Simulation summary

tetragonal TlInTe2 in I4/mcm by rVV10 => lattice constant a 8.664 Å, unit-cell edge length c 7.343 Å [experimental value: a = 8.48, c = 7.189 Å (tetragonal TlSe-type (B37), powder, X-ray diffraction)]